We ran DFT-r2SCAN on a (110)-oriented surface of Mg$_{5}$Cd$_{2}$Ga intermetallic [I4/mcm] and found that its surface energy γ is 0.71 J m⁻².

When SmPd2Bi [Fm-3m] (compare: mixture) is calculated with RPBE (remark: 4f levels left out), the GGA-RPBE atomic volume is 22.24 Å³ per atom and the RPBE enthalpy of formation ΔH$_{f}$ at 0 K is -0.709 eV atom⁻¹.

When Ag$_{2}$Ni$_{3}$(TeO$_{6}$)(TeO$_{3}$) [P1] is calculated with r²SCAN+U, the mass per unit volume is 6.55 g/cm3.

We ran DFT-r2SCAN on the neodymium molybdenum oxide Nd$_{2}$MoO$_{6}$ [C2/c] and found that its mass per unit volume is 6.31 g/cm3 and its decomposition energy (negative if stable) is -66 meV/atom.

We ran Boltzmann equation in r²SCAN on half-Heusler NbIrGe (temperature: 300) and found that its κ$_{l}$,avg at T = 300 K (r²SCAN) is 32.4 W/(m K), its κ$_{lat}$ along the lowest-conductivity axis (T = 300 K, BTE, r²SCAN) is 32.38 W/(m K), its lattice thermal conductivity anisotropy ratio κ$_{max}$/κ$_{min}$ at 300 K (BTE, r2SCAN) is 1.00, its average phonon linewidth-to-frequency ratio at 300 K from the Boltzmann transport equation with r2SCAN is 0.23 % and its Wigner coherence term as a fraction of the total lattice thermal conductivity at 300 K (r2SCAN, Boltzmann transport) is 0.39 %.

When GeNb$_{2}$O$_{6}$ [C2/c] is calculated with r²SCAN+rVV10, the net spin moment is 0.00 μB/atom.

We ran r²SCAN+rVV10 on the potassium cadmium telluride K$_{2}$Cd$_{2}$Te$_{3}$ [P4$_{1}$2$_{1}$2] and found that its formation enthalpy is -0.85 eV atom⁻¹.

When Pt2Si [P-62m] is calculated with DFT-r2SCAN, the shear modulus is 32 GPa and the tensile modulus is 92 GPa.

When a (102)-oriented surface of FeNiBe$_{2}$ intermetallic [P4/mmm] is calculated with DFT-r2SCAN, the work function is 5.12 eV.

When A15 Nb$_{3}$Al [Pm$\bar{3}$n] is calculated with DFT-r2SCAN, the net spin moment is 0.00 μB/atom.

We ran DFT-r2SCAN on the lanthanum samarium thorium nitride LaSm$_{2}$Th$_{4}$N$_{7}$ [P1] and found that its minimum plasma energy over polarizations is 4.87 eV, its E$_{p}$,mid/E$_{p}$,max of the three principal plasma energies is 0.99, its solar-weighted absorptance of a planar surface is 41 %, its daylight transmittance at a film thickness of 10 nm is 90 %, its plasmonic figure of merit −ε′/ε″ at 633 nm is 1.38 and its reflectance at 633 nm is 54 %.

We ran DFT-HSE06 on Re$_{2}$SiO$_{6}$ [P$\bar{3}$1m] and found that its calculated direct gap E$_{g}$^dir is 1.05 eV and its calculated band gap in the presence of spin-orbit coupling is 0.70 eV.

We ran HSEsol on the magnesium aluminum telluride MgAl$_{4}$Te$_{7}$ [C2] and found that its formation enthalpy is -0.63 eV atom⁻¹.

We ran r²SCAN+rVV10 on the potassium niobium sulfide KNbS$_{2}$ [P$\bar{6}$m2] and found that its average volume per atom is 19.9 Å³ per atom. Experiment gives KNbS2 (P63/mmc) a volume of 19.65 Å³/atom (diffraction).

When the cadmium zinc antimonide CdZnSb$_{2}$ [Pca2$_{1}$] (temperature: 600, bands: hse06, carriers: electrons, doping: 19) is calculated with strained cells' levels (r²SCAN, without spin-orbit coupling), the deformation potential Ξ of the conduction band is 2.1 eV.

When CaTiTaVCo$_{2}$RuSb$_{4}$ [R3m] is calculated with DFT-r2SCAN, the shear modulus is 57 GPa and the tensile modulus is 146 GPa.